Bi2MgTiO6 (R3) by HSE06 => calculated energy band gap 4.01 eV
In3CuBi12O28 (C2) by HSE06 => calculated energy band gap 1.67 eV
ordered Ga0.5Al0.5Sb (R3m) by HSEsol => calculated energy band gap 1.04 eV
CdZn4Te4S (I-4) by HSE06 => calculated energy band gap 2.17 eV
Ti9GeO20 (C2/m) by HSE06 => calculated energy band gap 3.35 eV
Sr3BiN (Pm-3m) by r²SCAN => calculated energy band gap 0.60 eV [measured: band gap 0.89 eV (powder, diffuse reflectance)]
PbMgGa2N4 (I-42m) by DD-r2SCANH with spin-orbit coupling => calculated energy band gap 1.73 eV
TiBe15S16 (I-43m) by r²SCAN => calculated energy band gap 0.87 eV
InAg2BS4 (I-4) by an optimally tuned hybrid with spin-orbit coupling => calculated energy band gap 2.48 eV
Bi3Mg2Sr2 (C2/m) by r2SCAN+rVV10 => calculated energy band gap 0.33 eV
Sn8CuPd16Hf7 (Fm-3m) by r²SCAN => calculated energy band gap 0.00 eV
ordered Mg0.5Zn0.5S (P-4m2) by HSE06 => calculated energy band gap 3.82 eV
Ag3AsSe4 (Pmn21) by evGW0 => calculated energy band gap 0.98 eV
CrVO4-type VInO4 by DD-r2SCANH with spin-orbit coupling => calculated energy band gap 5.88 eV
CuCa8Sr23O32 (Pmmm) by r2SCAN0 => calculated energy band gap 4.09 eV
ordered Cd0.2Zn0.8Te0.8Se0.2 (Imm2) by HSE06 => calculated energy band gap 2.03 eV
SnAl2O5 (Cmcm) by r2SCAN0 => calculated energy band gap 6.51 eV
HfSe2S (P2_1/m) by an optimally tuned hybrid with spin-orbit coupling => calculated energy band gap 1.43 eV
Ge3Sb4O12 (I-43d) by TASK => calculated energy band gap 4.89 eV
Ga(SH)S (Pca21) by HSE06 => calculated energy band gap 3.50 eV
Ti3CaSr2O9 (P4/mmm) by HSE06 => calculated energy band gap 3.37 eV
SnCu2S3 (Cc) by B3LYP => calculated energy band gap 0.90 eV
Zn7Mg8GeSi16As32 (I-4) by r2SCANh => calculated energy band gap 0.62 eV
VBi7Ag8F32 (I4/mmm) by r2SCAN0 => calculated energy band gap 5.11 eV
LaYO4 (Cm) by r²SCAN => calculated energy band gap 4.11 eV
WMgSr2O6 (I4/m) by r²SCAN => calculated energy band gap 3.45 eV [measured: optical gap 3.6 eV (onset of absorption, approximate)]
Zr12BeCa7O32 (Cm) by HSE06 => calculated energy band gap 5.20 eV
VCu2CsSe4 (Ama2) by r2SCANh => calculated energy band gap 1.73 eV
Ag2CdGeTe2Se2 (C2) by HSE06 => calculated energy band gap 0.97 eV
BeHg2Te3 (Cc) by HSE06 => calculated energy band gap 1.10 eV
GaCd2CuSe4 (Pmn2_1) by HSE06 => calculated energy band gap 1.34 eV
Ag2SrGeSe4 (I-4) by HSE06 => calculated energy band gap 1.60 eV